Computed values

With r2SCAN, we obtain for NbRu4Al (F-43m) a volume per atom of 15 Å³ per atom.

Calculations on Co2TaSi2 (I4/mmm) (-2.4% biaxial strain in the (100) plane) with PBEsol yield a volume per atom of 12 Å³ per atom.

With PET-OMat-S (machine-learned potential), we obtain for FeCo2NiPd (P-1) (P-1 order with 80% unlike pairs) a volume per atom of 12 Å³ per atom.

With PBEsol, we obtain for CoRh3Bi4S4 (R3) a volume per atom of 19 Å³ per atom.

With MACE-MPA-0 (machine-learned potential), we obtain for Ru2NiAl3 (P4/mmm) (-0.8% uniaxial strain along [001]) a volume per atom of 13 Å³ per atom.

Calculations on CsCl-type PdIn (+1.2% biaxial strain in the (110) plane) with PET-OMat-S (machine-learned potential) yield a volume per atom of 18 Å³ per atom.

Calculations on Rb2KCu3Sb2 (R-3m) with r2SCAN yield a volume per atom of 31 Å³ per atom.

Calculations on MnFe2Co3 (C2/m) with PBEsol yield a volume per atom of 11 Å³ per atom.

With r2SCAN, we obtain for MgGa (C2/m) a volume per atom of 19 Å³ per atom. In experiments on MgGa (I41/a), the volume is 19.16 Å³/atom (diffraction).

With PBEsol, we obtain for TiPdHg2 (P4/mmm) (remark: not the ground state) a volume per atom of 18 Å³ per atom.

Calculations on FrCrS2 (R-3m) (spins parallel) with r2SCAN yield a volume per atom of 24 Å³ per atom.

Calculations on InGa2Al2P5 (I-4m2) with PET-OMat-S (machine-learned potential) yield a volume per atom of 22 Å³ per atom.

With PET-OMat-S (machine-learned potential), we obtain for MoCoSi (Pnma) a volume per atom of 13 Å³ per atom.

With r²SCAN+rVV10, we obtain for TiSnPtSe6 (P312) (at 4 GPa) a volume per atom of 22 Å³ per atom.

With PBEsol, we obtain for La2ZrO2 (I4/mmm) a volume per atom of 24 Å³ per atom.

With PBEsol, we obtain for Cs2NaTiCl6 (Fm-3m) (at 3 GPa) a volume per atom of 25 Å³ per atom.

Calculations on Ba4ZnAg2Al (Pmm2) (Pmm2 order with 50% unlike pairs) with r2SCAN yield a volume per atom of 36 Å³ per atom.

Calculations on Mg5PdIn2 (I4/mmm) (-1% biaxial strain in the (001) plane) with CHGNet 0.3.0 (machine-learned potential) yield a volume per atom of 20 Å³ per atom.

With PET-MAD-S 1.6 (machine-learned potential), we obtain for Ti2Ta5 (R-3m) (-1% uniaxial strain along [11-20]) a volume per atom of 18 Å³ per atom.

With rVV10, we obtain for CSe2 (R-3c) a volume per atom of 28 Å³ per atom.

With PET-OMat-S (machine-learned potential), we obtain for VAu4 (C2/m) (-0.8% biaxial strain in the (001) plane) a volume per atom of 17 Å³ per atom.

With r2SCAN, we obtain for Pt3CuNiAl3 (I4mm) a volume per atom of 14 Å³ per atom.

Calculations on PtCo5Al6 (Cmmm) (at 4 GPa) with EAM (force field) yield a volume per atom of 13 Å³ per atom.

With PBEsol, we obtain for W4Nb3ReSn4 (Amm2) a volume per atom of 19 Å³ per atom.

Calculations on Ba2Fe2OSe2Br2 (I4/mmm) with r2SCAN yield a volume per atom of 24 Å³ per atom.

Calculations on LaZnHfAs3 (P21/m) (-1.2% uniaxial strain along [001]) with PET-MAD-S 1.6 (machine-learned potential) yield a volume per atom of 23 Å³ per atom.

Calculations on K6ZnCdH10 (I-42m) (+2% biaxial strain in the (001) plane) with PET-OMat-S (machine-learned potential) yield a volume per atom of 19 Å³ per atom.

Calculations on Ba2GaO3Br (P4/nmm) (at 9 GPa) with HSE06 yield a volume per atom of 17 Å³ per atom.

With PET-OMat-S (machine-learned potential), we obtain for TiMoCo6 (P-6m2) (at 16 GPa) a volume per atom of 11 Å³ per atom.

With r2SCAN, we obtain for Co4CuSe8 (F-43m) (+1% biaxial strain in the (111) plane) a volume per atom of 19 Å³ per atom.

Calculations on Mg2CuHg3O6 (C2/m) with r2SCAN yield a volume per atom of 13 Å³ per atom.

With HSE06+D3, we obtain for C5FeO5 (C2/c) (at 1.5 GPa) a volume per atom of 14 Å³ per atom. When C5FeO5 (C2/c) at ambient pressure is measured, the volume is 16.01 Å³/atom (diffraction).